Computed values

monoclinic Mn2IrCo (C2/m), at 7.5 GPa | LDA (remark: not the ground state) | mean atomic volume: 10.8 Å³ per atom
Ag3VO4 (C2/c), -1.5% biaxial strain in the (001) plane | r²SCAN (remark: without LO-TO splitting) | highest phonon wavenumber at q = 0 (without LO–TO splitting): 813 cm^-1; vs expt.: unstrained Ag3VO4 (C2/c): highest zone-centre phonon 822 cm⁻¹ (powder, 295 K, Raman spectroscopy)
monoclinic ordered CdSn0.5Si0.5N2 (Pc) | WC | harmonic average of the effective mass of holes over crystal directions: 0.417 m_0
monoclinic ordered Sc0.75Ga0.25N (Pm) | PBE | frequency of the lowest Γ-point optical mode (negative values denote imaginary frequencies): 95.51 cm^-1
hexagonal VN (P63/mmc), -2% biaxial strain in the (0001) plane | PBEsol (remark: without LO-TO splitting) | highest phonon wavenumber at q = 0 (without LO–TO splitting): 657 cm^-1
rhombohedral LiAlSe2 (R3m) | r2SCANh | theoretical minimum vertical band gap: 1.934 eV; vs expt.: LiAlSe2 (Pna21): band gap 3.6 eV (powder, optical band gap)
trigonal GeSSe (P3m1) | r2SCAN+rVV10 (remark: doubtful) | harmonic average of the effective mass of holes over crystal directions: 0.514 m_0
B3 AlSb | LDA | a-axis lattice constant: 6.130 Å | mass per unit volume: 4.290 g/cc | average nearest-neighbour interatomic distance: 2.654 Å | minimum first-shell coordination distance d_min of Sb: 2.654 Å | longest Sb bond length in the first coordination shell: 2.654 Å; vs expt.: a = 6.135 Å (zinc blende), density 4.26 g/cm³ (cubic, 298 K)
khatyrkite (Al2Cu) | PBE+D3(BJ) | DOS within ~0.2 eV of EF: 0.333 states/eV per atom
cubic perovskite SrRuO3 | PBE | DOS within ~0.2 eV of EF: 0.503 states/eV per atom | spin polarisation near the Fermi level: 1.21 % | VRH shear modulus G: 82.18 GPa | modulus of elasticity (Hill average): 211.2 GPa | C11: 310.5 GPa | C12: 90.46 GPa; vs expt.: SrRuO3 (Pnma): shear modulus 60.1 GPa (sound velocities), Young's modulus 161 GPa (sound velocities)
rhombohedral TiBiSc2O6 (R3) | PBE | total magnetic moment per atom: 0.10 μ_B/atom
CuAl3 (P-3m1) | PBE | theoretical energy gap: 0.00 eV
monoclinic InAlO3 (Cm) | r²SCAN | theoretical minimum vertical band gap: 2.455 eV
rhombohedral SrAg4AsBi (R3m) | PBE | DOS within ~0.2 eV of EF: 0.179 states/eV per atom
CaGa2 (R-3m), on the lattice of CaSi2 | PBEsol | DOS within ~0.2 eV of EF: 0.764 states/eV per atom | mean carrier speed at the Fermi energy: 5.353 10⁵ m/s | Drude plasma energy ħω_p averaged over directions: 5.901 eV | ħω_p,ab: 6.658 eV | ωp ∥ c: 3.977 eV | orientationally averaged ρλ figure of merit: 10.02 10⁻¹⁶ Ω m²
orthorhombic ordered Mg0.25Zn0.75O (Pmm2), -1% biaxial strain in the (001) plane | PBEsol | longest O bond length in the first coordination shell: 1.979 Å | strain perpendicular to the (001) plane: 1.532 %
tetragonal CaCdZn6S8 (P-42m) | PBE | ε(0): 9.4
tetragonal Ag6InSn (P4/mmm), +2% biaxial strain in the (100) plane | LDA (remark: doubtful) | DOS within ~0.2 eV of EF: 0.270 states/eV per atom
hexagonal Ca2H3NO6 (P-62m) | PBEsol | mean atomic volume: 9.5 Å³ per atom
tetragonal NaAg2BN2 (I4/mmm) | LDA | DOS within ~0.2 eV of EF: 0.174 states/eV per atom
trigonal AlBN2 (P3m1) | PBE+D3(BJ) | mean atomic volume: 12.1 Å³ per atom
hexagonal Mo3CrN4 (P-6m2), -0.8% biaxial strain in the (0001) plane | PBE | mean atomic volume: 9.5 Å³ per atom
orthorhombic YAlO3 (Imma), -0.75% uniaxial strain along [100] | r²SCAN | theoretical minimum vertical band gap: 4.962 eV
trigonal In2GaNAs2 (P3m1) | PBEsol | DOS within ~0.2 eV of EF: 0.158 states/eV per atom